## Au3Na2Sb2 in R-3m, No. 166
r2SCAN meta-GGA results
magnetic moment per atom: 0.0 μB per atom

## Rb2CaH4 in I4/mmm, compare: mixture
DFT (PBEsol) results
GGA-PBEsol atomic volume: 20.52 Å³ per atom
PBEsol formation energy: -0.352 eV/atom
measured: volume 21.43 Å³/atom (diffraction)